Computed values

According to PBEsol, a Si3CGe2(1 0 0) slab (Imm2) (9.0 Å thick film) has a valence band maximum below the vacuum level of 4.88 eV. At the LDA level, a CuGaS2(11-20) slab (P3m1) (7.5 Å thick film) shows a valence band maximum below the vacuum level of 5.49 eV. According to HSE06@PBE, a CsAuO(1 0 0) slab (Cmcm) (11.6 Å thick film) has a valence band maximum below the vacuum level of 3.60 eV. According to PBE, a sheet of PAsO4 has a valence band maximum below the vacuum level of 8.64 eV. At the PBE level, a GaAl4Sb5(11-20) slab (R3m) (6.6 Å thick film) shows a valence band maximum below the vacuum level of 4.84 eV. At the HSE06@PBE level, a sheet of SnGeSeTe (Pm) (2 monolayers) (remark: doubtful) shows a valence band maximum below the vacuum level of 3.80 eV. At the PW91 level, a SnGe(11-20) slab (P63mc) (H-passivated thin film, t = 6.5 Å) shows a valence band maximum below the vacuum level of 4.99 eV. At the PBE level, a HfSiC2(11-20) slab (R3m) (9.8 Å thick film) shows a valence band maximum below the vacuum level of 3.71 eV. According to PBEsol, a HfTiO4(0 0 1) slab (C2/m) (21.6 Å thick film) has a valence band maximum below the vacuum level of 6.23 eV. At the LDA level, a sheet of BN (P-6m2) (1L) shows a valence band maximum below the vacuum level of 6.22 eV. According to LDA, a sheet of MgAl2H8 (P-3m1) (3 monolayers) has a valence band maximum below the vacuum level of 7.70 eV. At the r2SCAN level, a Ca2PI(11-20) slab (R-3m) (4.3 Å thick film) shows a valence band maximum below the vacuum level of 4.05 eV. According to PBE, the (110) surface of vacancy-ordered double perovskite Cs2PbCl6 (Fm-3m) (3.8 Å film) has a valence band maximum below the vacuum level of 7.09 eV. According to PBE+D3(BJ), a sheet of MgH4ZnO4 (P2/m) (2 layers) has a valence band maximum below the vacuum level of 3.83 eV. At the HSE06@PBE level, a Cs2SiF6(1 1 0) slab (Fm-3m) (6.3 Å thick film) shows a valence band maximum below the vacuum level of 9.69 eV. According to rSCAN, a sheet of Hf3SSe5 (R3) (2 monolayers) has a valence band maximum below the vacuum level of 6.04 eV. Experimentally, GeS (orthorhombic (GeS-type, Pnma)) has an ionisation energy of 5.7 eV (photoemission). At the r2SCAN level, a sheet of alpha-GeS (3 monolayers) shows a valence band maximum below the vacuum level of 5.10 eV. At the r2SCAN level, a Sc2O3(1 0 0) slab (C2/m) (5.6 Å thick film) shows a valence band maximum below the vacuum level of 6.64 eV. According to PBE, a neutral S(Mo) center in a sheet of WMoS4 (36-atom supercell) has a valence band maximum below the vacuum level of 5.40 eV. According to r2SCAN, a CaCuP(11-20) slab (P63/mmc) (6.0 Å thick film) has a valence band maximum below the vacuum level of 4.20 eV. According to PBE, a HfGeTe4(1 1 0) slab (Cmc21) (3.8 Å thick film) has a valence band maximum below the vacuum level of 4.92 eV. At the PBEsol+D3(BJ) level, a NaBiF4(11-20) slab (R-3m) (8.2 Å thick film) shows a valence band maximum below the vacuum level of 6.38 eV. When SiO2 (amorphous) is measured, the ionisation energy is 9.4 eV. At the PBE level, an alpha-quartz SiO2(0001) slab (10.9 Å thick film) shows a valence band maximum below the vacuum level of 8.33 eV. According to SCAN, a Cd2HgSeTe2(11-20) slab (P3m1) (6.8 Å thick film) has a valence band maximum below the vacuum level of 5.45 eV. At the LDA level, a Cs6O2ICl(11-20) slab (P-6m2) (12.2 Å thick film) shows a valence band maximum below the vacuum level of 2.27 eV. At the LDA level, a (010) film of AuSe (approximately 8 Å thick, with Ag on the outermost Au sites) shows a valence band maximum below the vacuum level of 4.79 eV. According to LDA, a ScAlO3(11-20) slab (R3c) (10.2 Å thick film) has a valence band maximum below the vacuum level of 7.04 eV. According to HSE06@PBE, the (010) surface of GaAlN2 (Cm) (6.3 Å film) has a valence band maximum below the vacuum level of 6.77 eV. According to PBE+rVV10L, a sheet of WSeTe (P-3m1) (2 monolayers) has a valence band maximum below the vacuum level of 4.11 eV. At the revTPSS level, the (11-20) surface of SnSi5 (P3m1) (8.0 Å film, hydrogen-capped) shows a valence band maximum below the vacuum level of 4.78 eV. According to PBEsol, a ferroelectric orthorhombic HfO2(0 1 0) slab (5.0 Å thick film) has a valence band maximum below the vacuum level of 7.24 eV. According to PBE+D3(BJ), a sheet of In3Se2S (Cm) (2 monolayers) has a valence band maximum below the vacuum level of 5.77 eV.